Simulation summary

PET-OMat-S (machine-learned potential) gives ZnSe (at 1 GPa) a volume of 23.2 Å³ per atom. As measured, ZnSe (F-43m) at ambient pressure has a volume of 22.55 Å³/atom (diffraction). LDA gives trigonal Sn2O in P-3m1, no. 164 a density of states within about 0.2 eV of the Fermi level of 0.424 states/eV per atom and a mean Fermi velocity of 9.265 10⁵ m/s. WC predicts that tetragonal Ru2YGe2 in I4/mmm, no. 139 has a calculated band gap of 0.00 eV. PET-OMAD-S (machine-learned potential) predicts that wulfenite (MoPbO4) has an elastic constant C44 of 24.07 GPa, a highest zone-centre vibration of the computed cell of 849.1 cm⁻¹, a Poisson's ratio (Hill average) of 0.342, a longitudinal speed of sound in a polycrystal of 3.867 km/s, a transverse speed of sound in a polycrystal of 1.895 km/s and an elastic Debye temperature of 258.6 K. Experimentally, MoPbO4 (I41/a) has a C44 of 26.7 GPa (wulfenite, 298 K), a Poisson's ratio of 0.348 (298 K, Hill average from single-crystal elastic constants, ultrasonic pulse), a longitudinal speed of sound of 3.7 km/s (scheelite type, single crystal), a transverse speed of sound of 1.899 km/s (298 K, Hill average from single-crystal elastic constants, ultrasonic pulse) and a Debye temperature of 190 K (from elastic constants). r²SCAN predicts that rhombohedral Sb in R-3m (at 1 GPa) has a Drude plasma energy (mean over directions) of 2.605 eV, a Drude plasma energy (in the basal plane) of 2.976 eV, a Drude plasma energy (along c) of 1.625 eV, a resistivity times mean free path, ρλ (mean over directions) of 74.54 10⁻¹⁶ Ω m², a resistivity times mean free path, ρλ (in the basal plane) of 58.19 10⁻¹⁶ Ω m² and a resistivity times mean free path, ρλ (along c) of 170.2 10⁻¹⁶ Ω m². PET-OMAD-S (machine-learned potential) predicts that GaP has a shear modulus (Hill average) of 45.07 GPa, a Young's modulus (Hill average) of 113.5 GPa, an elastic constant C11 of 119.2 GPa, an elastic constant C12 of 58.20 GPa, an elastic constant C44 of 58.60 GPa and a Poisson's ratio (Hill average) of 0.259. As measured, it has a shear modulus of 55.3 GPa (isotropic average of measured elastic constants), a Young's modulus of 140 GPa, a C11 of 140.5 GPa (quoted from Yogurtcu et al. 1981), a C12 of 62.03 GPa, a C44 of 70.5 GPa (single crystal, 298 K) and a Poisson's ratio of 0.31 (single crystal). PBEsol gives wurtzite BP a calculated band gap of 0.84 eV. In experiments on BP (zinc blende, F-43m), the band gap is 1.97 eV (single crystal, 298 K, indirect, electroluminescence). optB88-vdW predicts that rhombohedral TiMoC2 in R-3m, no. 166 (using the MoVC2 cell parameters) has a density of states within about 0.2 eV of the Fermi level of 0.325 states/eV per atom and a mean Fermi velocity of 5.413 10⁵ m/s.